ZnHfN2 [P3m1] was studied in DD-r2SCANH with spin-orbit coupling, where its calculated energy gap equals 3.49 eV. Cs3TlF6 [R-3] was studied in hybrid DFT (HSE06), where its calculated energy gap equals 5.69 eV. SrLaNI2 [C2/m] was studied in hybrid DFT (HSE06), where its calculated energy gap equals 2.94 eV. Sc6Sn2As [P-62m] was studied in hybrid DFT (HSE06), where its calculated energy gap equals 0.00 eV. LiBaP [P-6m2] was studied in hybrid DFT (HSE06), where its calculated energy gap equals 1.37 eV. Within r2SCAN+rVV10, spinel MgCr2O4 is found to have a calculated energy gap of 2.78 eV. Experimentally, MgCr2O4 (Fd-3m) has a band gap of 2.98 eV (nanostructure). LiCr(CN2)2 [C2/c] was studied in DFT (PBE), where its calculated energy gap equals 1.38 eV. Cu4Mn3O8 [R-3m] was studied in DFT (PBE), where its calculated energy gap equals 0.34 eV.